Computed values

Crystal & Symmetry & Case & Theory & V/N [Å³/atom] & expt. \\
\hline
L12 AgPt3 & Pm-3m & (001)-plane biaxial strain: +2.4% & DFT (LDA) & 15.1 & unstrained AgPt3 (Pm-3m): volume = 14.83 Å³/atom (diffraction) \\
BiLaCa2O6 & R-3 & - & AM05 & 15.8 & - \\